Compound & Space group & Case & observed & Method & Remark & Result \\
\hline
GeBiSbTeSe3 & - & sheet & - & LAK & doubtful: the cell and its end members may not have kept one structure & energy of mixing from GeBiSbTe4 and GeBiSbSe4 as such sheets 11.78 meV/atom \\
Sn$_{2}$SSe$_{3}$ & P2/m & - & - & RPBE+D3 & doubtful: it includes the strain energy of another functional's geometry & formation energy -0.4 eV per atom \\
roquesite (InCuS$_{2}$) & - & (110) surface plane, 5.9 Å film & - & PBE & - & mean distance to the nearest neighbour 2.310 Å; distance between the film's outermost nuclei 4.300 Å; shortest distance between two atoms 2.232 Å \\
Ti$_{2}$SrBaO$_{6}$ & R3m & - & - & PBEsol & - & lattice constant a 5.578 Å; lattice constant c 13.70 Å \\
AlGaO$_{3}$ & R$\bar{3}$ & (0001) surface plane, 4.4 Å film & - & HSE06@PBE & - & ionization energy 7.2 eV \\
Al$_{8}$C$_{4}$S$_{3}$O & R3m & - & - & PBEsol & - & volume 15 Å³ per atom \\
Mn$_{2}$RbKF$_{6}$ & Fm$\bar{3}$m & - & - & PBE & not the ground state & largest spin moment on one atom 4.214 μB; energy of mixing from RbMnF3 and KMnF3 in the Pm-3m structure 0.788 meV/atom \\
GaIn$_{3}$S$_{6}$ & R3 & - & - & LDA & - & volume 21 Å³ per atom \\
ferroelectric LiTaO3 & R3c & - & volume 10.56 Å³/atom (diffraction) & PBE & - & volume 11 Å³ per atom \\
Ga$_{2}$TeSe & - & Sb dopant on a Te site in a sheet, under +0.5% of biaxial strain in its plane, 25% Sb & - & WC & - & calculated widest gap near the Fermi level 0.878 eV; calculated gap between filled and empty levels 0.000 eV \\
trigonal Te & P3121 & - & band gap 0.34 eV (at 10 K, by optical absorption, on a single crystal) & PBE & - & calculated band gap 0.2 eV \\
Pb$_{2}$CGe & R3m & - & - & PET-OMat-S (machine-learned potential) & without LO-TO splitting & highest zone-center phonon 414 cm⁻¹ \\
Al$_{3}$Na$_{7}$O$_{8}$ & P$\bar{1}$ & Si dopant on an Al site (site 2 of 3), 1 in 6 & - & PBEsol & - & calculated widest gap near the Fermi level 2.553 eV; calculated gap between filled and empty levels 0.000 eV \\
NbTaC & C2/m & N dopant on a C site, under +1.5% of biaxial strain in the (11-20) plane, 1 in 8 & - & PBE & - & lattice constant a 5.505 Å; lattice constant b 3.097 Å; lattice constant c 10.09 Å; mean distance from the doped site to its 6 nearest neighbours 2.208 Å; change in volume per atom -0.211 % \\
AlSe & C2/m & atomically thin sheet, 3 layers & - & LDA & - & cleavage energy 0.2 J/m² \\
marcasite-type OsSb$_{2}$ & - & - & volume 21.26 Å³/atom (diffraction) & SevenNet-0 (machine-learned potential) & - & volume 22 Å³ per atom \\
Al$_{5}$GaAs$_{6}$ & C2/m & neutral antisite Ga on the Al sublattice (site 3 of 3), 36-atom cell & - & r2SCAN & - & density of states within about 0.4 eV of the Fermi level 0.239 states/eV per atom \\
Ga$_{3}$PAsSb & Imm2 & - & - & PBEsol & - & transverse speed of sound in a polycrystal 2.804 km/s; elastic Debye temperature 323.0 K \\
S & P3$_{2}$21 & - & S (Fddd): Young's modulus 19.4 GPa; S (amorphous, glassy): Poisson's ratio 0.379 (273 K); S (orthorhombic, Fddd): shear modulus 5.3 GPa (single crystal, 298 K, isotropic aggregate value) & PBE+D3(BJ) & - & shear modulus (Hill average) 9.25 GPa; Young's modulus (Hill average) 23.29 GPa; Poisson's ratio (Hill average) 0.259 \\
Zr$_{2}$N & P4$_{2}$/mnm & (100) surface plane, 13.4 Å film & - & LDA & - & calculated band gap 0.0 eV \\
Ag$_{3}$Pt & Pm$\bar{3}$m & (111) surface plane, 9.3 Å film & - & PBEsol & - & work function 4.9 eV \\
CuAgS$_{2}$ & P2$_{1}$/c & (010) surface plane, 7.2 Å film & - & PBE & - & surface energy 0.5 J/m² \\
NiSi & - & (001)-oriented film, about 11 Å thick, with Ge for the outermost Si & - & r2SCAN & - & density of states within about 0.2 eV of the Fermi level 0.368 states/eV per atom \\
CsCl-type AgLi & Pm$\bar{3}$m & - & - & PBE & doubtful & density of states within about 0.4 eV of the Fermi level 0.269 states/eV per atom \\
Al$_{2}$V$_{3}$TiC$_{2}$ & P3m1 & Ge dopant on an Al site (next to 6 Al and 6 V), 1 in 8 & - & LDA & - & density of states within about 0.4 eV of the Fermi level 0.528 states/eV per atom \\
SnSiGe$_{2}$ & R3m & (11$\bar{2}$0) surface plane, 4.1 Å film, hydrogen-capped & - & PBE & - & calculated smallest direct gap 2.011 eV \\
In2NSb & R3m & (11-20) surface, 5.8 Å film & - & PBE & doubtful & work function 4.3 eV \\
W5Mo & Cmmm & - & - & PBEsol & - & density of states within about 0.4 eV of the Fermi level 0.496 states/eV per atom \\
SnGe3Te4 & R3m & - & - & PBE & doubtful: it includes the strain energy of another functional's geometry & energy of mixing from GeTe and SnTe in the R3m structure 19.01 meV/atom \\
monoclinic HfO$_{2}$ & P2$_{1}$/c & (001) surface plane, 7.9 Å film & HfO2 (phase not stated): electron affinity 2.5 eV & PBE & - & electron affinity 2.9 eV \\
PbSnTa$_{6}$ & Pm$\bar{3}$ & - & - & WC & doubtful: it includes the strain energy of another functional's geometry & energy of mixing from Ta3Sn and Ta3Pb in the Pm-3n structure 0.174 meV/atom \\
Cr2F5 & C2/c & Mn substituting for Cr (6-fold site), 1 in 8 & - & PBE & - & net spin moment of the cell 29 μB; largest spin moment on one atom 4.873 μB \\